First-principles data

orthorhombic AlScY$_{2}$N$_{4}$ (space group Pmmm) by DFT (PBEsol) → transverse elastic wave velocity in the polycrystal 5.007 km/s, Debye temperature Θ$_{D}$ from the average sound velocity 713.3 K
rocksalt tantalum carbide, under uniaxial strain of +1.5% in the [110] direction by PET-OMAD-S (machine-learned potential) → V/N 11 Å3/atom [experiment: unstrained TaC (Fm-3m): volume 11.04 Å³/atom (diffraction)]
Ta2MoN3 (space group R32), +2% uniaxial strain along [0001] by DFT (PBEsol) (remark: without LO-TO splitting) → maximum zone-center phonon frequency (no LO-TO splitting) 566 cm-1
cubic Pb$_{2}$Pt (space group Fm$\bar{3}$m), at the lattice parameters of PtIn$_{2}$ by PET-MAD-S 1.6 (machine-learned potential) → min. optical phonon freq. at Γ (imag. as negative) 133.9 cm-1
monoclinic Hg$_{4}$S$_{2}$SeTe (space group Cm) by DFT (PBEsol) → min. optical phonon freq. at Γ (imag. as negative) -53.66 cm-1
hexagonal TaMoSe$_{4}$ (space group P$\bar{6}$m2) by r2SCAN+D3(BJ) → V/N 21 Å3/atom
Ag2ZnPbTe4 (space group I-42m), at 4 GPa by hybrid DFT (HSE06) → theoretical E$_{gap}$ 0.0 eV
trigonal Al$_{2}$Ga$_{2}$AsSb$_{3}$ (space group P3m1) by DFT-LDA → Debye temperature Θ$_{D}$ from the average sound velocity 287.5 K